Q: What does HSEsol give for a film, in (111) orientation, of MoO2 (about 8 Å thick)?
A: The calculated band gap is 2.23 eV.

Q: What does r2SCAN meta-GGA give for Zr3Ti5Cd4Au4 [Pm]?
A: The avg. distance from Ti to its 9 NNs is 2.923 Å and the avg. distance from Zr to its 9 NNs is 2.976 Å.

Task: estimate the r2SCAN meta-GGA result for Ca2AgCu2 [C2/c].
Answer: density of states N(E) averaged over approximately E_F ± 0.2 eV 0.413 states/eV per atom

Q: What does HSE06 hybrid DFT give for the (10-10) surface of Pt5Ni [P-62m] (8.1 Å film) (remark: doubtful: the cells may be in different spin or electronic states, so their differences needn't come from the stated change)?
A: The density of states N(E) averaged over approximately E_F ± 0.2 eV is 0.448 states/eV per atom, the spin polarisation in the vicinity of the Fermi level is -62.94 % and the largest single-site spin moment (m_max) is 1.468 μB.

Q: What does DFT (PBEsol) give for the (001) surface of NaO4I [C2/c] (5.9 Å film)?
A: The E_vac − E_CBM is 5.88 eV.

Q: What does HSE06 hybrid DFT give for Ca2Pd9Sb4 [P-3m1]?
A: The density of states N(E) averaged over approximately E_F ± 0.4 eV is 0.358 states/eV per atom.

Task: estimate the HSE06 hybrid DFT result for a neutral vacancy on the S sublattice (V_S) (site 1 of 3) in a sheet of Nb2RhS6 (45-atom cell).
Answer: density of states N(E) averaged over approximately E_F ± 0.4 eV 0.150 states/eV per atom

Task: estimate the DFT (PBEsol) result for the (311) surface of Pd3In [Pm-3m] (3.6 Å film).
Answer: WF 4.72 eV

Q: What does r2SCAN meta-GGA give for MnScBiFeO6 [R3] (remark: doubtful: the cell and its end members may not have kept one structure)?
A: The MnBi2FeO6–MnSc2FeO6 mixing energy (R-3 endmembers as reference) is 22.48 meV per atom.

Task: estimate the DFT (PBEsol) result for H substituting for O (H_O) (site 1 of 3) in UO3 [P2_12_12_1] (1 in 24).
Answer: substitution energy E_sub 3.59 eV

Q: What does HSE06 hybrid DFT give for MnRhSi [Pnma]?
A: The density of states N(E) averaged over approximately E_F ± 0.4 eV is 0.180 states/eV per atom, the spin polarisation in the vicinity of the Fermi level is 0.13 % and the largest single-site spin moment (m_max) is 4.193 μB.

Task: estimate the r2SCAN meta-GGA result for the (010) surface of TiCoNi2Al2 [Cmmm] (12.4 Å film).
Answer: density of states N(E) averaged over approximately E_F ± 0.2 eV 0.481 states/eV per atom

Task: estimate the r2SCAN meta-GGA result for Sb substituting for Te (Sb_Te) in Hg2Zn2Se3Te [R3m] (1 in 4) (remark: doubtful: the moment doesn't fit the electron count, so bands are partly filled on this k-mesh).
Answer: total spin magnetic moment of the cell 0.630 μB and largest single-site spin moment (m_max) 0.142 μB

Experimentally, undoped ScVO4 (I41/amd) has an optical gap of 3.49 eV (77 K, lowest band of the luminescence excitation spectrum).
Task: estimate the DFT (PBEsol) result for Re substituting for vanadium (Re_V) in zircon-type ScVO4 (1 in 8).
Answer: calculated widest band gap in the vicinity of the Fermi level 2.393 eV and calculated HOMO-LUMO energy gap ΔE_HL 0.000 eV

Task: estimate the WC result for the (110) surface of K2IrCl2Br4 [C2/m] (11.5 Å film).
Answer: density of states N(E) averaged over approximately E_F ± 0.2 eV 0.715 states/eV per atom, spin polarisation in the vicinity of the Fermi level -71.98 % and largest single-site spin moment (m_max) 0.480 μB

Q: What does DFT (PBEsol) give for V3Cr3Pd2 [R32]?
A: The density of states N(E) averaged over approximately E_F ± 0.4 eV is 1.279 states/eV per atom, the spin polarisation in the vicinity of the Fermi level is -7.45 %, the Hill-averaged shear modulus G_H is 86.64 GPa, the E_Hill is 205.1 GPa, the maximum phonon frequency at Γ (simulation cell) is 269.1 1/cm and the largest single-site spin moment (m_max) is 1.005 μB.

Q: What does r2SCAN+D3(BJ)-ATM give for the (100) surface of Sc2Se [Pnma] (14.4 Å film)?
A: The γ_surf is 1.11 J/m^2.

Q: What does DFT-LDA give for HfFeGe [P4/nmm]?
A: The calculated band gap is 0.00 eV.

Task: estimate the r2SCAN+D3(BJ)+SOC result for a 2D sheet of Hf2PtSe3Te3 [Cm] (1 layer) (remark: doubtful: it includes the strain energy of another functional's geometry).
Answer: ΔE_f -0.85 eV per atom

Task: estimate the DFT (PBEsol) result for Cd4Zn2Se3STe2 [Cm].
Answer: ΔE_f -0.46 eV per atom

Task: estimate the r2SCAN+SOC result for the (100) surface of LaRuIrP2 [P4/nmm] (8.4 Å film).
Answer: density of states N(E) averaged over approximately E_F ± 0.2 eV 0.554 states/eV per atom

Q: What does HSE06+D3(BJ) give for a neutral Cu interstitial in NbTeBr3 [P2/c] (40-atom cell)?
A: The total spin magnetic moment of the cell is 1 μB and the largest single-site spin moment (m_max) is 0.809 μB.

Q: What does HSEsol give for CaYAgS3 [P2_1/m]?
A: The calculated band gap is 1.89 eV.

Experiment gives Sb2SSe2 (alloy, Pnma) a band gap of 1.25 eV (nanostructure, optical absorption).
Q: What does r2SCAN+D3(BJ) give for Sb2SSe2 [C2/m]?
A: The calculated band gap is 0.15 eV.

Task: estimate the HSE03 result for Zr3W3Al2C4 [P3m1].
Answer: density of states N(E) averaged over approximately E_F ± 0.4 eV 0.359 states/eV per atom

When undoped Ba2ScSbO6 (Fm-3m) is measured, the band gap is 4.2 eV (powder, diffuse reflectance).
Q: What does HSE06 hybrid DFT give for P substituting for O (P_O) in double perovskite Ba2ScSbO6 (1 in 24)?
A: The calculated widest band gap in the vicinity of the Fermi level is 2.204 eV, the calculated HOMO-LUMO energy gap ΔE_HL is 0.850 eV, the total spin magnetic moment of the cell is 1 μB and the largest single-site spin moment (m_max) is 0.351 μB.

Task: estimate the HSE06 hybrid DFT result for the (001) surface of HfCoGe [Pnma] (14.2 Å film) (remark: doubtful: it includes the strain energy of another functional's geometry).
Answer: γ_surf 2.74 J/m^2

Task: estimate the r2SCAN meta-GGA result for a neutral vacancy on the O sublattice (V_O) (next to 2 O, 1 Ru and 2 W) in RuWO5 [Pmma] (28-atom cell).
Answer: mean outward displacement of first-shell atoms from the defect site -0.070 Å and maximum host-atom displacement 0.290 Å

Task: estimate the r2SCAN meta-GGA result for Li substituting for Zn (Li_Zn) (site 3 of 3) in Sr5Zn6 [C2/m] (1 in 18).
Answer: substitution energy E_sub 0.55 eV

Task: estimate the DFT-LDA result for the (10-10) surface of Ru2Ir2CuAl3 [R-3m] (3.6 Å film) (remark: doubtful: it includes the strain energy of another functional's geometry).
Answer: γ_surf 3.10 J/m^2

Q: What does mTASK give for N substituting for O (site 4 of 4) in SrGa2B2O7 [Cmcm] (3.57% N)?
A: The total spin magnetic moment of the cell is 1 μB and the largest single-site spin moment (m_max) is 0.616 μB.

Task: estimate the DFT (PBEsol) result for Nb6Mo5Mn [Immm].
Answer: density of states N(E) averaged over approximately E_F ± 0.4 eV 0.668 states/eV per atom, Hill-averaged shear modulus G_H 89.75 GPa, E_Hill 238.4 GPa, Poisson's ratio (Voigt–Reuss–Hill average) 0.328, polycrystalline longitudinal elastic wave velocity v_l 6.082 km/s and v_t (polycrystal) 3.076 km/s